Calculated properties

When Gd24Ga7BO48 (Cm) is calculated with r²SCAN, the ρ is 7.62 g/cm^3, the energy above the convex hull of competing phases is 14 meV per atom and the E_coh is 6.59 eV atom⁻¹.
We ran r2SCAN+rVV10 on the (0001) surface of GdHCl2 (P63/mmc) and found that its surface energy γ is 0.11 J m⁻².
When the (21-30) surface of Ta3Te4 (P63/m) is calculated with r2SCAN+rVV10, the surface energy γ is 0.77 J m⁻².
When La3Co2Sn7 (Cmmm) is calculated with r2SCAN+rVV10, the formation energy from the elements is -0.59 eV atom⁻¹.
When a dilute Sn dopant in Nb15SnC8 (Cm) is calculated with r²SCAN, the dopant solution energy is 2.28 eV, the dopant solution enthalpy ΔH_sol at the solid solubility limit is 2.48 eV, the ΔV per solute atom is 2.5 Å³ and the solute-vacancy binding energy is 1.64 eV.
When Rb12O3Br5 (P-62m) is calculated with r2SCAN+rVV10, the ρ is 3.40 g/cm^3, the energy above the convex hull of competing phases is 28 meV per atom, the E_coh is 2.78 eV atom⁻¹ and the total density of states (TDOS) at EF is 0.11 per eV per atom.
We ran r²SCAN on V12Ni (R-3m) (remark: the magnetic order is undecided) and found that its highest magnetic moment on any atom is 1.07 Bohr magnetons, its saturation magnetic polarisation Js is 0.08 T and its magnitude of the spin polarization at the Fermi level is 19 %.
When CoMoSeO6 (P2_1) is calculated with r2SCAN+U+rVV10, the bulk modulus K is 57 GPa.
We ran r2SCAN+rVV10 on BaSrPrNbO6 (P-1) and found that its ρ is 5.99 g/cm^3 and its energy above the convex hull of competing phases is 20 meV per atom.
We ran r2SCAN+rVV10 on cubic barium tin oxide (Pm-3m) and found that its cell volume per atom is 14.0 A^3/atom. Experiment gives BaSnO3 (Pm-3m) a volume of 13.87 Å³/atom (diffraction).
We ran r²SCAN on La6Sn3O2 (Cmmm) and found that its cell volume per atom is 30.6 A^3/atom.
We ran r2SCAN+U on CoGa7Mo8O32 (Fmm2) and found that its ρ is 6.00 g/cm^3 and its energy above the convex hull of competing phases is 37 meV per atom.
When ZrAs4O12 (Pbcn) is calculated with HSE06, the theoretical electronic band gap is 5.09 eV.
We ran r²SCAN on Sn5SbTe4 (I4/mmm) and found that its magnetic moment is 0.00 μB per atom.
We ran HSE06 on Ca3MoO6 (R3) and found that its theoretical lowest direct bandgap is 4.18 eV.
When AgGaSeS (Cc) is calculated with the study of doping limits (r2SCAN, against HSE06's band edges), the n-type Fermi-level pinning position below the conduction band edge is 0.433 eV and the p-type doping limit above the VBM is -0.12 eV.
We ran r2SCANh on Mg26GeSe27 (Fm-3m) and found that its magnetic moment is 0.00 μB per atom.
When YHfSn (P4/nmm) is calculated with r2SCAN, for its lowest face, the surface energy is 0.74 J m⁻² and the Φ is 2.97 eV.
We ran HSE06 on CuGa3P2Se2 (P-4m2) and found that its theoretical electronic band gap is 1.57 eV.
When BaHfN2 (P4/nmm) is calculated with r2SCAN, averaged at 300 K, over all directions, the average effective mass of holes is 0.84 m₀.
When a (11-20)-oriented surface of Ni6ZnGa8 (R-3) (nonmagnetic calculation) is calculated with r²SCAN, the surface energy γ is 1.54 J m⁻².
When the (01-13) surface of Au4Ga3Sb3 (P3m1) is calculated with r²SCAN (remark: perhaps lowered by a distortion), the surface energy γ is 0.49 J m⁻².
We ran r²SCAN on Sc2CoGa8 (P4/mmm) and found that its cell volume per atom is 16.2 A^3/atom.
When Sc4In2O9 (P-3c1) is calculated with r²SCAN, the hole self-trapping energy is 0.425 eV and the separation between the STH level and the top of the valence band is 1.40 eV.
When Ta(Zr) in Ca4ZrTi3Ge4O20 (P-1) is calculated with the study of a defect in HSE06 (with r2SCAN's lattice and size correction), the donor level below the CBM (HSE06) is 0.65 eV and the depth of the deepest CTL from the closest band edge (HSE06 hybrid functional) is 0.65 eV.
When cadmium orthoborate (P-1) is calculated with r2SCAN+rVV10, the cell volume per atom is 12.1 A^3/atom. Measurements on Cd3(BO3)2 (Pnnm) find a volume of 11.70 Å³/atom (290 K, diffraction).
We ran PET-MAD, in a cluster expansion on structures that the potential relaxed and DFT didn't on ScInSn (Cmcm) (pair: In Sn) (remark: or higher) and found that its temperature at which the structure becomes fully disordered in a cluster expansion trained on machine-learning potential energies is 4000 K.
When Hg2As3Br (C2/c) is calculated with r²SCAN, the ρ is 7.48 g/cm^3, the energy above the convex hull of competing phases is -26 meV per atom and the E_coh is 2.01 eV atom⁻¹.
We ran HSE06 on Zr6Nb2O17 (C2) and found that its theoretical lowest direct bandgap is 4.55 eV and its theoretical energy gap including spin-orbit interaction is 4.45 eV.
We ran r²SCAN on CaMgS2 (R-3m) and found that its Wulff shape elongation is 1, its Wulff shape flatness is 1, its surface area fraction of the dominant form on the equilibrium crystal shape is 100 %, its weighted surface energy of the Wulff shape is 0.48 J m⁻² and its ECS sphericity is 0.81.
When a (10-11)-oriented surface of strontium digallide (P6/mmm) is calculated with r²SCAN, the r2SCAN energy change on adsorption of N2 without dissociation is -0.22 eV.
We ran derived from HSE06, and from the study of self-trapping (r2SCAN, with the carrier's self-interaction removed), with any spin-orbit correction on antiperovskite K3OBr and found that its theoretical energy gap, corrected for any spin-orbit coupling, minus the depth of the self-trapped hole (STH) state measured from the VBM is 1.08 eV.